First-principles data

We ran r²SCAN on AlGaPd2Ag4 (P-6m2) and found that its density of states within about 0.2 eV of the Fermi energy is 0.374 states/eV per atom.

We ran DFT-LDA on LaScAl2 (Fm-3m) and found that its calculated band gap E_g is 0.00 eV.

When ZnCdCa2Se4 (Amm2) is calculated with r²SCAN (remark: without LO-TO splitting), the highest phonon wavenumber at q = 0 (without LO–TO splitting) is 237 cm^-1.

We ran r²SCAN on Cd4Hg4S7Se (P3m1) (remark: without LO-TO splitting) and found that its highest phonon wavenumber at q = 0 (without LO–TO splitting) is 288 cm^-1.

When hexagonal La2O3 (P-3m1) (under biaxial strain of +0.8% in the (10-10) plane) is calculated with rVV10, the V/N is 17.0 Å³ per atom. When unstrained La2O3 (Ia-3) is measured, the volume is 18.62 Å³/atom (diffraction).

When Al4Se3STe2 (C2) is calculated with GGA-PBEsol (remark: doubtful: this method may have relaxed the cell to another structure than the given one; without LO-TO splitting), the highest phonon wavenumber at q = 0 (without LO–TO splitting) is 374 cm^-1.

When TiHf4Sc (Amm2) is calculated with HSE, the density of states within about 0.2 eV of the Fermi energy is 0.502 states/eV per atom.

When CsCl3 (R-3m) is calculated with r2SCAN+rVV10+SOC, the calculated band gap E_g is 2.76 eV.

When MgCd5S6 (C2/m) is calculated with WC (remark: doubtful: it includes the strain energy of another functional's geometry), the formation enthalpy is -0.70 eV per atom.

We ran GGA-PBEsol on Cd2NaRbP2 (P4mm) and found that its V/N is 25.2 Å³ per atom.

When LiO (P42/mnm) (-3% biaxial strain in (001), no Poisson relaxation) is calculated with r²SCAN, the calculated smallest valence-to-conduction band gap at the same k-point is 4.177 eV. Experimentally, unstrained LiO (P63/mmc) has an optical gap of 3.0 eV (powder, 295 K, UV/Vis diffuse reflectance).

When CsRb2I3 (P-3m1) is calculated with HSE06+BSE, the refractive index at 589 nm including excitonic effects is 1.890.

We ran GGA-PBEsol on Mo2TaTi (Pmmm) and found that its V/N is 15.9 Å³ per atom.

When ThNa2Sb2 (P-3m1) is calculated with MS1, the formation enthalpy is -0.61 eV per atom.

We ran HSE06+D3 on GaBr2I (P-1) (pressure: 6 GPa) (remark: without LO-TO splitting) and found that its highest phonon wavenumber at q = 0 (without LO–TO splitting) is 329 cm^-1.

We ran r²SCAN on IrRuY (Imma) (under biaxial strain of -3% in the (001) plane) and found that its maximum first-shell Ir–neighbour separation r_max is 2.691 Å and its (001) out-of-plane strain is 4.229 %.

We ran SevenNet-0 (machine-learned potential) on ScYRb2Se2S2 (P2/m) and found that its formation enthalpy is -1.73 eV per atom.

We ran SevenNet-l3i5+D3(BJ) (machine-learned potential) on Ga2Li2SeS3 (C2) and found that its transverse acoustic velocity v_T in polycrystalline form is 2.361 km/s and its Debye temperature from elastic wave velocities is 289.2 K.

When OsFrF6 (R-3) is calculated with HISS, the calculated band gap E_g is 4.87 eV.

We ran HSE on Ag3CuSi2Se6 (P1) and found that its V/N is 24.0 Å³ per atom.

When TiAg2SeTe2 (Cmc21) is calculated with GGA-PBEsol, the V/N is 27.7 Å³ per atom.

When ZnCd2SSe2 (P3m1) is calculated with r²SCAN, the lowest zone-center optical phonon frequency (negative if imaginary) is 31.73 cm^-1.

When BeRbSb (P-6m2) is calculated with GGA-PBEsol, the Debye temperature from elastic wave velocities is 253.5 K.

We ran PET-MAD-S 1.6 (machine-learned potential) on BiBaLi (P-6m2) and found that its G_VRH is 19.42 GPa, its VRH-averaged elastic modulus E is 46.06 GPa, its elastic modulus C11 is 55.47 GPa, its elastic modulus C12 is 11.68 GPa, its elastic modulus C13 is 8.65 GPa and its elastic modulus C33 is 51.44 GPa.